First-principles data

Formula & Symmetry & Case & Method & Remark & Result & experiment \\
\hline
trigonal Cd$_{3}$Hg$_{2}$ZnTe$_{6}$ & P3m1, trigonal & - & PBE & - & elastic stiffness coefficient c$_{33}$ 62.94 GPa; elastic stiffness coefficient c$_{44}$ 8.84 GPa & - \\
monoclinic FeNiP$_{4}$ & P2/m, monoclinic & (1 1 0) face, 5.0 Å film & PBEsol & doubtful & work function Φ 4.68 eV & - \\
cubic double perovskite Ba$_{2}$NaOsO$_{6}$ & - & Rb incorporated on the Ba sublattice (Rb$_{Ba}$), 1 in 8 & PET-OMat-S (machine-learned potential) & - & ΔE$_{sub}$ 2.87 eV & - \\
SnSi4Ge5 & Cm & Al substituting for Si (site 3 of 4), 1 in 12 & revPBE+D3(BJ) & doubtful: it includes the strain energy of another functional's geometry & ΔE$_{sub}$ 0.34 eV & - \\
rhombohedral Sb & - & (0001) face, 7.3 Å film & PBE & - & work function Φ 4.09 eV & Sb (R-3m): work function = 4.7 eV \\
trigonal In$_{2}$PSb & P3m1, trigonal & (11-20) face, 4.4 Å film & revPBE+D3(BJ) & doubtful: it includes the strain energy of another functional's geometry & E$_{surf}$ 0.56 J/m^2 & - \\
alpha2-Ti$_{3}$Al & - & - & MACE-MPA-0 (machine-learned potential) & - & average volume per atom 16.6 A^3/atom & volume = 16.72 Å³/atom (300 K, diffraction) \\
GeTiO3 & R-3 & sheet, 2 layers & LDA & - & cleavage energy 0.21 J/m^2 & - \\
TiW2MoSe4Te3S & Pm & - & LDA & - & N(E) within ~0.4 eV of E$_{F}$ 0.345 states/eV per atom & - \\
trigonal MnI$_{2}$ & P-3m1, trigonal & freestanding sheet, 1 layer & WC & not the ground state & largest atomic spin magnetic moment 4.479 μB & - \\
S2Se2VW & P3m1, trigonal & - & HSE06 & - & largest atomic spin magnetic moment 1.195 μB & - \\
trigonal Cs$_{3}$BiSbBr$_{9}$ & P3m1, trigonal & - & PBE & - & crystal density 4.137 g/cm³; ⟨d$_{NN}$⟩ 3.062 angstrom; lattice parameter along the a axis 8.186 angstrom; c lattice constant 10.02 angstrom; avg. distance from Sb to its 6 NNs 2.842 angstrom; avg. distance from Bi to its 6 NNs 2.888 angstrom & - \\
orthorhombic CrTiS$_{4}$ & Cmmm, orthorhombic & neutral vacant Ti site (Va$_{Ti}$), 24-atom cell & PBE & - & N(E) within ~0.4 eV of E$_{F}$ 0.604 states/eV per atom; spin polarisation near the Fermi level 50.40 %; cell spin magnetic moment 5.276 μB; largest atomic spin magnetic moment 1.879 μB & - \\
trigonal MgZnO$_{2}$ & P3m1, trigonal & - & rigid-ion Morse (force field) & - & average volume per atom 11.8 A^3/atom & - \\
orthorhombic ThWB$_{4}$ & Cmmm, orthorhombic & - & r2SCAN & - & average volume per atom 11.4 A^3/atom & - \\
hexagonal GeHfO$_{4}$ & P6$_{3}$mc, hexagonal & neutral vacant O site (Va$_{O}$) (site 2 of 2), 36-atom cell & PBEsol & - & computed maximum gap around the Fermi energy 3.759 eV; computed energy of the lowest unoccupied state relative to the highest occupied state 3.759 eV & - \\
tetragonal In$_{3}$NAs$_{2}$ & I-4m2, tetragonal & - & r2SCAN & - & lattice parameter along the a axis 4.075 angstrom; c lattice constant 16.98 angstrom; crystal density 5.986 g/cm³; ⟨d$_{NN}$⟩ 2.439 angstrom; separation of the closest pair of atoms 2.284 angstrom & - \\
GeSb2Te4 & R-3m & (10-11) surface, 3.7 Å film & PBEsol & - & work function Φ 4.90 eV & - \\
B1 ScS & - & (1 1 0) face, 10.9 Å film & PBEsol & - & ⟨d$_{NN}$⟩ 2.520 angstrom; slab thickness between the outermost nuclei 9.311 angstrom; separation of the closest pair of atoms 2.431 angstrom & - \\
cubic GaP & - & - & HSE06@PBE & - & computed band gap E$_{g}$ 2.22 eV & band gap = 2.25 eV (zincblende, 300 K) \\
Sc4InN5 & C2/m & (100) surface, 18.4 Å film & HSE06+D3(BJ) & - & computed band gap E$_{g}$ 0.46 eV & - \\
hexagonal BN & P-6m2, hexagonal & S incorporated on the N sublattice (S$_{N}$) (site 2 of 2), 1 in 18 & LDA & doubtful: it includes the strain energy of another functional's geometry & ΔE$_{sub}$ 5.44 eV & - \\
orthorhombic AgCuAl$_{2}$ & Imm2, orthorhombic & - & EAM (force field) & doubtful: it relaxed to a cell whose proportions differ from the given one's by over 8% & average volume per atom 15.8 A^3/atom & - \\
tetragonal KAg$_{2}$AsO$_{4}$ & I-42m, tetragonal & - & r2SCAN & - & enthalpy of formation -1.15 eV atom⁻¹ & - \\